Computed values

r²SCAN run on tetragonal BaO2 (remark: doubtful) finished: mean atomic volume = 16.6 Å³ per atom [measured: volume 16.33 Å³/atom (diffraction)]
PET-OMat-S (machine-learned potential) run on GdAuIn [P-62m, #189] finished: mean atomic volume = 24.0 Å³ per atom [measured: volume 22.73 Å³/atom (diffraction)]
r²SCAN run on CdIn2S4 [C2] finished: mean atomic volume = 26.2 Å³ per atom [measured: CdIn2S4 (Fd-3m): volume 22.48 Å³/atom (diffraction)]
MACE-MPA-0+D3(BJ) (machine-learned potential) run on YScGaN3 [Imm2], +1.5% biaxial strain in the (001) plane finished: mean atomic volume = 12.0 Å³ per atom
GGA-PBE run on Nb2ZrC [P63/mmc, #194] finished: mean atomic volume = 16.4 Å³ per atom
GGA-PBE run on ordered GaP0.5Sb0.5 [P-4m2, #115] finished: mean atomic volume = 25.4 Å³ per atom
GGA-PBE run on KSc2CuO4 [C2/m], at 4 GPa finished: mean atomic volume = 13.3 Å³ per atom
GGA-PBEsol run on Sc5InN6 [C2/m] finished: mean atomic volume = 11.4 Å³ per atom